trigonal Zr₈O₂N (space group P3̄m1, No. 164) / r2SCAN / atomic volume 18.6 A^3/atom
triclinic HgSiSe₃ (space group P1̄, No. 2) / r2SCAN+rVV10 / atomic volume 26.8 A^3/atom
orthorhombic Sn₃Bi (space group Immm, No. 71) / r2SCAN+rVV10 / atomic volume 28.6 A^3/atom
monoclinic Cs₂Ge₃Br₈ (space group C2/m, No. 12) / r2SCAN+rVV10 / atomic volume 36.9 A^3/atom
tetragonal SrVMnP₂ (space group I4̄m2, No. 119) / r2SCAN / atomic volume 19.3 A^3/atom
cubic Hf₆Co₇Ga₁₆ (space group Fm3̄m, No. 225) / r2SCAN / atomic volume 14.6 A^3/atom
trigonal EuBr₂ (europous bromide) (space group P3̄m1, No. 164) / r2SCAN+rVV10 / atomic volume 35.3 A^3/atom
tetragonal Li₂CaSiS₄ (space group I4̄2m, No. 121) / r2SCAN / atomic volume 19.3 A^3/atom
rhombohedral HgCd₂O₃ (space group R3̄m, No. 166) / r2SCAN / atomic volume 15.1 A^3/atom
monoclinic Ni₃PtSi₄ (space group Pm, No. 6) / r2SCAN / atomic volume 12.7 A^3/atom
orthorhombic Mg₂CoRuAs₂ (space group Ibam, No. 72) / r2SCAN / atomic volume 16.1 A^3/atom
tetragonal Ni₉SiSb₂ (space group P4/mmm, No. 123) / r2SCAN / atomic volume 11.8 A^3/atom
orthorhombic ErCo₃Si₂ (space group Imma, No. 74) / r2SCAN / atomic volume 13.1 A^3/atom
monoclinic SrLaTcN₄ (space group P2₁/m, No. 11) / r2SCAN / atomic volume 17.2 A^3/atom
orthorhombic PaIrSi₂ (space group Cmcm, No. 63) / r2SCAN / atomic volume 17.7 A^3/atom
orthorhombic La₂(HPO₃)₃ (space group Pnma, No. 62) / r2SCAN / atomic volume 12.6 A^3/atom [experiment: volume = 12.57 Å³/atom (295 K, diffraction)]
hexagonal NbVCP (space group P6̄m2, No. 187) / r2SCAN / atomic volume 12.3 A^3/atom
Cd(CH4N2S)2(SCN)2·2H2O (space group P-1) / r2SCAN+rVV10 / atomic volume 11.6 A^3/atom [experiment: volume = 12.27 Å³/atom (293 K, diffraction)]
monoclinic Fr₂Np₂O₇ (space group C2/m, No. 12) / r2SCAN / atomic volume 20.1 A^3/atom
rhombohedral Ni₂Pt₃ (space group R3̄m, No. 166) / r2SCAN / atomic volume 13.8 A^3/atom
cubic Au₂CuAl (space group Fm3̄m, No. 225) / r2SCAN / atomic volume 15.1 A^3/atom
tetragonal Cs₃MnCl₆ (space group I4/mmm, No. 139) / r2SCAN+U+rVV10 / atomic volume 34.8 A^3/atom
CoNi2Ga4 (space group I4/mmm) / r2SCAN / atomic volume 13.2 A^3/atom
La2Co4GaGe3 (space group P-4m2) / r2SCAN / atomic volume 17.3 A^3/atom
triclinic SrPtH₂Cl₈ (space group P1̄, No. 2) / r2SCAN+rVV10 / atomic volume 23.8 A^3/atom
monoclinic Na₃Li₂SbO₅ (space group C2/m, No. 12) / r2SCAN / atomic volume 11.8 A^3/atom
monoclinic Mg₃AgAu (space group C2/m, No. 12) / r2SCAN / atomic volume 18.6 A^3/atom
La5Pd6In11 (space group Cmmm) / r2SCAN / atomic volume 23.6 A^3/atom
monoclinic Ba₄PaPu₃O₁₂ (space group C2/m, No. 12) / r2SCAN / atomic volume 17.2 A^3/atom
Cs4GeBr6 (space group R-3c) / r2SCAN+rVV10 / atomic volume 40.2 A^3/atom
tetragonal Fe₄Pt₅Cu (space group P4/mmm, No. 123) / r2SCAN / atomic volume 13.8 A^3/atom
orthorhombic BaCrN₂ (space group Cmce, No. 64) / r2SCAN / atomic volume 16.2 A^3/atom